First-principles data

Q: What does PET-MAD-S 1.6 (machine-learned potential) give for tetragonal ScPd4ZnGa2 (No. 119)?
A: The volume is 15.1 Å³ per atom.

Task: estimate the rMGGAC result for trigonal Zr3TaAl2C2 (No. 164).
Answer: computed band gap 0.00 eV

Task: estimate the r2SCAN meta-GGA result for TaAg5 (C2/m).
Answer: density of states within about 0.2 eV of the Fermi level 0.406 states/eV per atom, shear modulus (Hill average) 39.46 GPa, Young's modulus (Hill average) 107.2 GPa, Poisson's ratio (Hill average) 0.358, longitudinal speed of sound in a polycrystal 3.926 km/s and transverse speed of sound in a polycrystal 1.845 km/s

Q: What does r²SCAN+rVV10 give for MnSnSe4 (P2/m) (spins up-down-up-down)?
A: The magnetic moment is 0.00 μB per atom.

Task: estimate the MS1 result for rhombohedral Pb3MgSnSe5 (No. 166) (R-3m atomic arrangement with 33% mixed pairs) (remark: doubtful: it includes the strain energy of another functional's geometry).
Answer: energy relative to the R3m order 0.078 meV/atom

Q: What does r2SCAN meta-GGA give for CrWN2 (R3m) (spins parallel)?
A: The density of states within about 0.4 eV of the Fermi level is 0.397 states/eV per atom, the spin polarisation near the Fermi level is -25.29 % and the largest spin moment on one atom is 2.424 μB.

Q: What does HSE06 hybrid DFT give for rhombohedral K2BaSnI6 (No. 146) (under 4 GPa pressure)?
A: The change in volume is -21.23 %.

Q: What does DFT-LDA give for Pb2Sn2HgS5 (Cm)?
A: The computed smallest direct gap is 0.549 eV.

Task: estimate the r2SCAN meta-GGA result for B-divanadium pentoxide (No. 15).
Answer: hole mass (harmonic mean over directions) 1.795 m_e

Task: estimate the r2SCAN meta-GGA result for HfSiSe (P4/nmm).
Answer: lattice constant a 3.605 Å, lattice constant c 8.332 Å, density 8.759 g/cm³, mean distance to the nearest neighbour 2.679 Å, shortest distance from Si to its first shell of neighbours 2.549 Å and longest distance from Si to its first shell of neighbours 2.775 Å
Experimentally, it has a = 3.63, c = 8.32 Å and a density of 8.65 g/cm³ (tetragonal, X-ray density).

Task: estimate the HSE06+D3 result for triclinic C3H3N7S3 (No. 2) (under 3 GPa pressure).
Answer: computed band gap 1.34 eV

Task: estimate the r2SCAN meta-GGA result for tetragonal Zr2Si3C5 (No. 119).
Answer: volume 12.6 Å³ per atom

Q: What does N12 give for orthorhombic Rb2CaMgSb2 (No. 46) (remark: doubtful)?
A: The hole mass (harmonic mean over directions) is 1.392 m_e.

Task: estimate the MACE-MPA-0 (machine-learned potential) result for orthorhombic Nb2TaVGe2 (No. 71) (in the unit cell of Zr2TaVGe2).
Answer: bulk modulus 103 GPa

Q: What does GGA-PBEsol give for monoclinic TiWNiAl5 (No. 3) (+3% [010] uniaxial strain, lateral dimensions fixed)?
A: The computed band gap is 0.00 eV.

Q: What does PBEsol+DMFT give for hexagonal Ba4Rh2AuZn (No. 187)?
A: The largest lasting moment of a d shell in the paramagnet is 0.090 μB, the largest instantaneous moment of a d shell is 1.000 μB and the mass enhancement of the quasiparticles is 1.042.